DFT results

## intermetallic Co2CuSn (space group Amm2, No. 38)
DFT-LDA results
computed bandgap: 0.00 eV

## Ni4BC (space group P-6m2, No. 187), 1/1 superlattice
HSE06 hybrid DFT results
computed bandgap: 0.00 eV

## intermetallic CuIrAl10 (space group Pmmm, No. 47), 2/2 superlattice
v2-sregTM results
computed bandgap: 0.00 eV

## PtCoO2 (space group R-3m)
SCAN results
computed bandgap: 0.00 eV
measured: band gap 0 eV (delafossite 3R, metallic, no gap)